Simulation summary

Calculations on tetragonal Nb5Se2 in I4/mmm with optB86b-vdW yield an atomic volume of 18.8 Å^3/atom.
With r2SCAN, we obtain for monoclinic Zn2Ge2As3P in C2 an atomic volume of 21.8 Å^3/atom.
Calculations on orthorhombic Ni2PdP in Cmcm with r2SCAN yield an atomic volume of 11.8 Å^3/atom.
Calculations on monoclinic HfTa3N6 in P2_1/m with r2SCAN yield an atomic volume of 10.9 Å^3/atom.
Calculations on monoclinic BSe2 in P2_1/c with r²SCAN+rVV10 yield an atomic volume of 23.9 Å^3/atom.
Calculations on Hf2Co17 in R-3m with r2SCAN yield an atomic volume of 11.9 Å^3/atom.
Calculations on famatinite Cu3SbS4 with r2SCAN yield an atomic volume of 19.3 Å^3/atom. Experimentally, it has a volume of 19.55 Å³/atom (diffraction).
With r2SCAN, we obtain for NiAs-type CuSn in P6_3/mmc an atomic volume of 18.6 Å^3/atom. As measured, it has a volume of 19.33 Å³/atom (diffraction).
With r2SCAN, we obtain for orthorhombic BeB2C2 in Pmmn an atomic volume of 7.8 Å^3/atom.
Calculations on rhombohedral Pt3PbSnSe2 in R-3m (nonmagnetic calculation) with r²SCAN+rVV10 yield an atomic volume of 21.7 Å^3/atom.
Calculations on monoclinic Rb2Mo3O10 in C2/c with r2SCAN yield an atomic volume of 17.6 Å^3/atom.
With r²SCAN+rVV10, we obtain for orthorhombic AgInTeSe in I2_12_12_1 an atomic volume of 30.5 Å^3/atom.